Calculated properties

- Cu2O in Pn-3m, -1.2% biaxial strain in the (001) plane: PET-OMAD-S (machine-learned potential) average volume per atom 13 Å³/atom [lab value: unstrained Cu2O (Pn-3m): volume 12.96 Å³/atom (diffraction)]
- KLiTa<sub>2</sub>O<sub>6</sub> in R32, at 3 GPa: LAK calculated E<sub>g</sub> (direct) 3.375 eV
- HgPSe<sub>3</sub> in C2/m, +1% biaxial strain in the (001) plane: PBE+D3(BJ) total energy per atom referenced to zero strain 1.262 meV per atom, mean biaxial stress (tension positive) 0.823 GPa
- CoCu<sub>4</sub> in R-3m: PET-OMat-S (machine-learned potential) Hill shear modulus 56.69 GPa, Hill-averaged Young's modulus 151.2 GPa, C<sub>11</sub> 254.9 GPa, C<sub>12</sub> 117.4 GPa, C<sub>13</sub> 89.61 GPa, C<sub>33</sub> 261.1 GPa
- YFeNi<sub>4</sub>O<sub>8</sub> in F-43m: PBE+rVV10L net magnetic moment μ 0.1 μ_B/atom
- SnZnSe<sub>2</sub> in P-6m2: HSE calculated E<sub>g</sub> (direct) 1.060 eV
- ScInN<sub>2</sub> in R-3m: SevenNet-l3i5 (machine-learned potential) B<sub>0</sub> 174 GPa
- WSi<sub>2</sub>O<sub>6</sub> in C222: r²SCAN (remark: doubtful) hole effective mass (harmonic mean over directions) 1.371 m_0
- BaCr<sub>2</sub>Sb<sub>2</sub>S in P4/mmm: GGA-PBEsol E<sub>f</sub> -0.5 eV/atom
- PdPb<sub>2</sub> in I4/mcm, +4.5% biaxial strain in the (001) plane, other dimensions held: r²SCAN average nearest-neighbor distance ⟨d<sub>NN</sub>⟩ 3.042 Å, shortest Pd–X distance (X in the first shell) 2.954 Å, d<sub>max</sub> from Pd to its first coordination shell 3.086 Å
- D022 ZrAl3 in I4/mmm: DFT-LDA mean density of states in a window of roughly ±0.2 eV centred on E<sub>F</sub> 0.335 states/eV per atom, average v<sub>F</sub> 5.980 10⁵ m/s
- AlSi<sub>2</sub>Se<sub>6</sub> in C222: SCAN mean density of states in a window of roughly ±0.2 eV centred on E<sub>F</sub> 0.668 states/eV per atom
- CdZn4S5 in R3m, +2.4% biaxial strain in the (10-10) plane, other dimensions held: GGA-PBE effective mass of electrons 0.16 m_0
- PbMgSSe in P3m1: PBE+D3(BJ) density ρ 5.252 g/cm3, average nearest-neighbor distance ⟨d<sub>NN</sub>⟩ 2.602 Å, length of lattice vector a 4.071 Å, c 15.09 Å, first-shell ⟨d⟩ at the Mg site 2.421 Å
- thortveitite-type magnesium pyroarsenate in C2/m, +2% biaxial strain in the (001) plane: PBE0@PBE calculated E<sub>g</sub> (direct) 5.588 eV
- B<sub>6</sub>N<sub>5</sub>P in R32: HSE06@PBE calculated E<sub>g</sub> (direct) 2.800 eV
- Ba<sub>2</sub>InSbO<sub>6</sub> in P4/mmm: MACE-MPA-0+D3(BJ) (machine-learned potential) E<sub>f</sub> -2.3 eV/atom
- Sc<sub>2</sub>BN<sub>3</sub> in P6<sub>3</sub>mc: r²SCAN effective mass of electrons 0.35 m_0
- In6Ga2Te3Se5 in Pm, +2% biaxial strain in the (001) plane, other dimensions held: MACE-MPA-0+D3(BJ) (machine-learned potential) total energy per atom referenced to zero strain 5.684 meV per atom, mean biaxial stress (tension positive) 1.423 GPa
- ScAu2CrO4 in P-3m1: GGA-PBE average volume per atom 13 Å³/atom
- Ca<sub>2</sub>In<sub>2</sub>O<sub>5</sub> in Pmm2: DFT-LDA (remark: doubtful) hole effective mass (harmonic mean over directions) 1.387 m_0
- HfSi<sub>3</sub>C<sub>2</sub>Ge<sub>2</sub> in Pm: r²SCAN mean density of states in a window of roughly ±0.2 eV centred on E<sub>F</sub> 0.240 states/eV per atom
- Sc<sub>2</sub>GaN<sub>3</sub> in Immm, +3.6% uniaxial strain along [100]: DFT-LDA average volume per atom 11 Å³/atom
- cubic lead hafnate: r²SCAN (remark: doubtful) E<sub>f</sub> -2.7 eV/atom
- KNbO2S in P4mm, +3% biaxial strain in the (001) plane: GGA-PBE length of lattice vector a 3.964 Å, c 6.144 Å, density ρ 3.372 g/cm3, average nearest-neighbor distance ⟨d<sub>NN</sub>⟩ 2.230 Å, shortest K–X distance (X in the first shell) 2.832 Å, d<sub>max</sub> from K to its first coordination shell 3.161 Å
- WP in P-6m2: GGA-PBEsol lowest Γ-point phonon frequency excluding acoustic modes (imaginary reported as negative) 404.0 1/cm
- Zn5S4Se in I-4m2: GGA-PBEsol length of lattice vector a 3.829 Å, c 27.06 Å, density ρ 4.471 g/cm3, average nearest-neighbor distance ⟨d<sub>NN</sub>⟩ 2.336 Å
- GaAlSe3 in R3c: GGA-PBE (remark: without LO-TO splitting) highest phonon wavenumber at q = 0 (without LO–TO splitting) 296 1/cm
- Ge<sub>3</sub>Si<sub>3</sub>N<sub>8</sub> in R-3m: WC calculated bandgap energy 1.4 eV
- CdZn<sub>3</sub>S<sub>3</sub>Se in P3m1, +4.5% biaxial strain in the (0001) plane, other dimensions held: PET-OMat-S (machine-learned potential) total energy per atom referenced to zero strain 35.62 meV per atom, mean biaxial stress (tension positive) 5.084 GPa
- SnGeO4 in P21/c, +0.8% biaxial strain in the (001) plane: GGA-PBEsol average volume per atom 10 Å³/atom
- Mg<sub>2</sub>Zn<sub>3</sub>O<sub>5</sub> in Imm2, -0.5% biaxial strain in the (001) plane: GGA-PBEsol effective mass of electrons 0.24 m_0